{"compound": "Na4SrAs2", "space_group": "R-3m", "method": "DFT-r2SCAN", "volume [Å³ per atom]": 25}
{"compound": "CuO", "space_group": "P42/mmc", "system": "uniaxial strain ∥ [001]: -1.2%", "method": "DFT-PBEsol", "volume [Å³ per atom]": 11, "experiment": "unstrained CuO (C2/c): volume = 10.13 Å³/atom (diffraction)"}
{"compound": "Ti3Mo3Ge2Si", "space_group": "P-62m", "system": "uniaxial strain ∥ [0001]: +1%", "method": "PET-MAD-S 1.6 (machine-learned potential)", "volume [Å³ per atom]": 16}
{"compound": "W3MoC4", "space_group": "Amm2", "method": "DFT (LDA)", "volume [Å³ per atom]": 10}
{"compound": "In2Ga2N3Sb", "space_group": "Pm", "method": "DFT-r2SCAN", "volume [Å³ per atom]": 17}
{"compound": "Cd2ZnTe3", "space_group": "P3m1", "method": "OFR2", "volume [Å³ per atom]": 32}
{"compound": "MgCd2O3", "space_group": "Immm", "method": "DFT-PBEsol", "volume [Å³ per atom]": 12}
{"compound": "Cd2STe", "space_group": "Pmn21", "system": "under an applied pressure of 1.5 GPa", "method": "PET-OMat-S (machine-learned potential)", "volume [Å³ per atom]": 30}
{"compound": "BaIrNiAg", "space_group": "R3m", "method": "MACE-MPA-0 (machine-learned potential)", "volume [Å³ per atom]": 24}
{"compound": "Ti2AgAl3", "space_group": "Cmmm", "method": "HSE12", "volume [Å³ per atom]": 16}
{"compound": "CaHfO3", "space_group": "R-3", "method": "OFR2", "volume [Å³ per atom]": 13}
{"compound": "Mg2CdO3", "space_group": "P-3m1", "method": "optB88-vdW", "volume [Å³ per atom]": 11}
{"compound": "TiTa4Mo", "space_group": "C2/m", "system": "-0.75% uniaxial strain along [100]", "method": "DFT-r2SCAN", "volume [Å³ per atom]": 17}
{"compound": "Sn3Si5", "space_group": "I-42m", "method": "vdW-DF3-opt2", "volume [Å³ per atom]": 26}
{"compound": "Mg3Y2La", "space_group": "P4/mmm", "method": "rMS-RPBEl", "volume [Å³ per atom]": 29}
{"compound": "MnCo", "space_group": "Pm-3m", "system": "under biaxial strain of +3.6% in the (110) plane", "method": "MACE-MPA-0 (machine-learned potential)", "volume [Å³ per atom]": 12}
{"compound": "1T-ZrTe2", "space_group": "P-3m1", "system": "+3% uniaxial strain along [1-100]", "method": "r²SCAN+D3(BJ)", "volume [Å³ per atom]": 31}
{"compound": "InGa3N2As2", "space_group": "R3m", "method": "DFT-HSE06", "volume [Å³ per atom]": 18}
{"compound": "GaBr2Cl", "space_group": "P1", "method": "HSE06+D3(BJ)", "volume [Å³ per atom]": 25}
{"compound": "CS2", "space_group": "Cmce", "system": "under an applied pressure of 3 GPa", "method": "rVV10", "volume [Å³ per atom]": 21}
{"compound": "InSiTe3", "space_group": "P-31m", "system": "under biaxial strain of +1.6% in the (0001) plane", "method": "HSE06+D3", "volume [Å³ per atom]": 32}
{"compound": "VPbO2", "space_group": "R-3m", "system": "+3% uniaxial strain along [1-100]", "method": "DFT-HSE06", "volume [Å³ per atom]": 14}
{"compound": "NiAs-type PtBi", "method": "BEEF-vdW", "volume [Å³ per atom]": 25, "experiment": "volume = 22.13 Å³/atom (diffraction)"}
{"compound": "Ti4RhAu3", "space_group": "I4/mmm", "method": "DFT-r2SCAN", "volume [Å³ per atom]": 16}
{"compound": "HfZrSe2Te2", "space_group": "P-3m1", "method": "rVV10", "volume [Å³ per atom]": 28}
{"compound": "Pb2SnZnTe4", "space_group": "Pm", "method": "MS2", "volume [Å³ per atom]": 36}
{"compound": "InNiSn", "space_group": "F-43m", "method": "r²SCAN+rVV10", "volume [Å³ per atom]": 19}
{"compound": "Hg3S2Se", "space_group": "Pmn21", "method": "DFT (LDA)", "volume [Å³ per atom]": 26}
{"compound": "CuAuIn2Te4", "space_group": "I-4", "method": "DFT-PBEsol", "volume [Å³ per atom]": 31}
{"compound": "KAgC2", "space_group": "P42/mmc", "method": "DFT-PBEsol", "volume [Å³ per atom]": 24}
{"compound": "Nb3Au2", "space_group": "I4/mmm", "system": "+2.4% biaxial strain in the (001) plane", "method": "MACE-MPA-0 (machine-learned potential)", "volume [Å³ per atom]": 18, "experiment": "unstrained Nb3Au2 (I4/mmm): volume = 17.34 Å³/atom (diffraction)"}
{"compound": "K2PdSe2", "space_group": "Immm", "method": "PET-OMAD-S (machine-learned potential)", "volume [Å³ per atom]": 26}